DFT results

## TiCoNi$_2$Al$_2$ (space group P3m1, No. 156), +1% biaxial strain in the (0001) plane
GGA-PBE results
mean atomic volume: 12.6 Å^3/atom

## NiCdO$_4$ (space group Amm2, No. 38), at 5 GPa
PBE+D3(BJ) results
mean atomic volume: 10.4 Å^3/atom

## lanarkite (Pb$_2$SO$_5$), +2% biaxial strain in the (001) plane
r²SCAN results
mean atomic volume: 16.1 Å^3/atom
observed: unstrained Pb2SO5 (C2/m): volume 15.39 Å³/atom (diffraction)

## TlGaBi$_2$ (space group P4/mmm, No. 123), +1.6% uniaxial strain along [100]
GGA-PBEsol results
mean atomic volume: 27.7 Å^3/atom

## SnMoS4 (space group P2/m)
rev-vdW-DF2 results
mean atomic volume: 20.6 Å^3/atom

## PdAl (space group R$\bar{3}$m, No. 166)
r²SCAN results
mean atomic volume: 14.6 Å^3/atom

## alpha-PbF2 (space group Pnma), +1.2% biaxial strain in the (001) plane
PET-OMAD-S (machine-learned potential) results
mean atomic volume: 16.0 Å^3/atom
observed: unstrained PbF2 (Pnma): volume 16.01 Å³/atom (diffraction)

## GeSiCSn (space group P3m1, No. 156)
AM05 results
mean atomic volume: 18.5 Å^3/atom

## ZnPtP$_2$ (space group R3m, No. 160)
PET-OMat-S (machine-learned potential) results
mean atomic volume: 19.7 Å^3/atom

## InGa$_2$As$_3$ (space group Imm2, No. 44), at 2 GPa
PET-OMat-S (machine-learned potential) results
mean atomic volume: 24.8 Å^3/atom

## Zr$_2$TiMoS$_8$ (space group P2/m, No. 10)
DFT-LDA results
mean atomic volume: 18.6 Å^3/atom

## HfZr3O8 (space group Pmm2), -1.6% uniaxial strain along [010]
MACE-MPA-0 (machine-learned potential) results
mean atomic volume: 11.6 Å^3/atom

## Na$_6$SbBi (space group P$\bar{6}$m2, No. 187), +0.5% uniaxial strain along [1-100]
r²SCAN results
mean atomic volume: 30.0 Å^3/atom

## fcc silver
GGA-PBE results
mean atomic volume: 17.8 Å^3/atom
observed: volume 16.87 Å³/atom (diffraction)

## In$_2$GaS$_3$ (space group Immm, No. 71), +1.5% biaxial strain in the (001) plane
GGA-PBE results
mean atomic volume: 22.3 Å^3/atom

## LiBiSe2 (space group P4mm)
PET-MAD-S 1.6 (machine-learned potential) results
mean atomic volume: 25.4 Å^3/atom